Task: estimate the DFT-PBEsol result for tetragonal TaSiC2 [P-4m2].
Answer: cell volume per atom 12 A^3/atom

Task: estimate the DFT (LDA) result for orthorhombic BAlN2 [Pca21].
Answer: effective mass of electrons 0.65 m₀

Task: estimate the DFT-HSE06 result for rhombohedral CoAgAl6 [R-3].
Answer: cell volume per atom 18 A^3/atom

Q: What does DFT-PBEsol give for rhombohedral CoPd5 [R32] (at 6 GPa)?
A: The cell volume per atom is 14 A^3/atom.

Q: What does DFT-r2SCAN give for monoclinic CaV2Se4 [C2/m] (remark: doubtful)?
A: The effective mass of electrons is 1.39 m₀.

Q: What does r²SCAN+D3(BJ) give for monoclinic Sc4SeSTe4 [Pm]?
A: The formation energy from the elements is -1.6 eV atom⁻¹.

Task: estimate the PET-OMat-S (machine-learned potential) result for cubic GdAg2In [Pm-3m].
Answer: formation energy from the elements -0.2 eV atom⁻¹

Task: estimate the rMS-RPBEl result for L12 TiPd3 [Pm-3m].
Answer: cell volume per atom 15 A^3/atom
In the lab, it shows a volume of 13.94 Å³/atom (diffraction).